MS2 run on CrB-type YSi, -1.5% [010] uniaxial strain finished: DOS near EF (about ±0.2 eV) = 0.498 states/eV per atom, ⟨vF⟩ = 4.600 10⁵ m/s
optB86b-vdW run on hexagonal SrPdCu4 (P-6m2) finished: DOS near EF (about ±0.2 eV) = 0.297 states/eV per atom
HSE06 run on orthorhombic Ba2Au2SnSbGe4 (Amm2) finished: DOS near EF (about ±0.2 eV) = 0.261 states/eV per atom
PBEsol run on tetragonal Ni6SnAs (P4/mmm) finished: DOS near EF (about ±0.2 eV) = 0.614 states/eV per atom, shear modulus (VRH average) = 78.93 GPa, modulus of elasticity (Hill average) = 209.4 GPa, elastic tensor component C11 = 279.6 GPa, elastic tensor component C12 = 164.3 GPa, elastic tensor component C13 = 158.4 GPa
PBEsol run on tetragonal LaMnSi (P4/nmm) finished: DOS near EF (about ±0.2 eV) = 0.785 states/eV per atom, electron spin polarization in an energy window around EF = -65.05 %, maximum local spin moment = 1.821 Bohr magnetons [lab value: ordered moment 3.27 μB (powder, for Mn, 1.4 K, neutron diffraction)]
rev-vdW-DF2 run on tetragonal W3IrPt2 (P4/mmm) (remark: doubtful: the average over energy may be far from the value at the Fermi level itself, and can even change the other way) finished: DOS near EF (about ±0.2 eV) = 0.701 states/eV per atom
r²SCAN+rVV10 run on rhombohedral CdSiN2 (R-3m), fixed CdCN2 cell finished: DOS near EF (about ±0.2 eV) = 0.146 states/eV per atom
HSE06 run on trigonal Ti6Sc2O (P-3m1) finished: DOS near EF (about ±0.2 eV) = 0.461 states/eV per atom
HSE06 run on hexagonal MgGa (P-6m2) finished: DOS near EF (about ±0.2 eV) = 0.323 states/eV per atom, ⟨vF⟩ = 13.51 10⁵ m/s
HSE06 run on orthorhombic La2ZnCu3 (Pmm2) finished: DOS near EF (about ±0.2 eV) = 0.612 states/eV per atom
r²SCAN+rVV10 run on hexagonal Y3RuAl3Sn2 (P-62m), fixed Sc3RuAl3Sn2 cell finished: DOS near EF (about ±0.2 eV) = 0.335 states/eV per atom
optB86b-vdW run on hexagonal VCuNi (P-6m2), fixed VPtNi cell finished: DOS near EF (about ±0.2 eV) = 1.016 states/eV per atom, ⟨vF⟩ = 2.657 10⁵ m/s
r2SCAN run on rhombohedral NiMoO3 (R-3), biaxially strained by -2% in the (0001) plane finished: DOS near EF (about ±0.2 eV) = 0.271 states/eV per atom, electron spin polarization in an energy window around EF = 79.43 %, maximum local spin moment = 1.469 Bohr magnetons, E_strain = 8.515 meV/atom, mean biaxial stress (tension positive) = -6.975 GPa
LDA run on trigonal Pb2GeSSe5 (P3m1) finished: DOS near EF (about ±0.2 eV) = 0.514 states/eV per atom
MS-B86bl run on rhombohedral Ti3VC2N2 (R-3m) finished: DOS near EF (about ±0.2 eV) = 0.381 states/eV per atom
PBEsol run on hexagonal RuAl4 (P-6m2) finished: DOS near EF (about ±0.2 eV) = 0.455 states/eV per atom